Calculations on MnRh2Sn [I4/mmm] with MS0 yield a net magnetic moment of 0.00 μB per atom. Measurements on MnRh2Sn (Heusler, Fm-3m) find a saturation moment per atom of 0.775 μB (5 K). Calculations on V2Ni5Pd [I4/mmm] with PET-OMat-S (machine-learned potential) yield a shear modulus (Hill average) of 86.76 GPa, a Young's modulus (Hill average) of 227.1 GPa, a highest zone-centre vibration of the computed cell of 285.3 cm⁻¹, an energy of mixing from VPd3 and VNi3 in the Pm-3m structure of 37.02 meV/atom, a Poisson's ratio (Hill average) of 0.309 and a longitudinal speed of sound in a polycrystal of 5.994 km/s. With r2SCANh, we obtain for lead tetroxide (Pb3O4) [Pbam] (uniaxial strain ∥ [010]: +3%) a theoretical smallest direct gap of 2.529 eV. Calculations on LiNbOsPb [F-43m] with MACE-MPA-0+D3(BJ) (machine-learned potential) yield a shear modulus (Hill average) of 48.66 GPa, a Young's modulus (Hill average) of 134.4 GPa, an elastic constant C11 of 229.8 GPa, an elastic constant C12 of 168.1 GPa, an elastic constant C44 of 66.02 GPa and a Poisson's ratio (Hill average) of 0.381. With HISS, we obtain for Ba2CuO3 [Immm] a volume of 16.8 Å³ per atom. Calculations on ordered Mg0.75Zn0.25O [P-43m] with DFT (LDA) yield an energy of mixing from ZnO and MgO in the F-43m structure of -8.832 meV/atom. With r2SCAN+rVV10, we obtain for Fr2NaTl3Cl6 [Amm2] a mean electron effective mass of 0.60 electron masses. With DFT-r2SCAN, we obtain for Mg2CdSc6Zn3 [Cmmm] (remark: without LO-TO splitting) a highest zone-center phonon frequency of 266 cm⁻¹. With MS-B86bl, we obtain for silver monofluoride (AgF) [P63/mmc] a volume of 15.0 Å³ per atom. As measured, AgF (Fm-3m) has a volume of 14.89 Å³/atom (diffraction). Calculations on Heusler ZrPd2Al [Fm-3m] with HSE12 (remark: without LO-TO splitting) yield a highest zone-center phonon frequency of 243 cm⁻¹. With PET-OMAD-S (machine-learned potential), we obtain for Y2In2GaN5 [R-3m] a formation energy of -0.69 eV per atom. With WC, we obtain for CsGeSe3 [P-1] (cell parameters taken from CsSnSe3) a theoretical smallest direct gap of 1.124 eV. With DFT-r2SCAN, we obtain for Ga3PAs2 [I-4m2] (-1.2% biaxial strain in the (001) plane) (remark: without LO-TO splitting) a highest zone-center phonon frequency of 362 cm⁻¹. With DFT-r2SCAN, we obtain for AlB2P2Sb [P3m1] a volume of 16.8 Å³ per atom. With DFT-PBEsol, we obtain for B5N3PAs [Imm2] (pressure: 2 GPa) a lowest optical phonon at the zone centre (negative if imaginary) of 155.2 cm⁻¹, a mean lattice thermal conductivity at 300 K of 95.38 W/(m K) and a mean lattice thermal conductivity at 300 K with a single isotope of each element of 100.5 W/(m K). Calculations on AlVO4 [F-43m] with RPA@r2SCAN yield a formation energy of -2.68 eV per atom.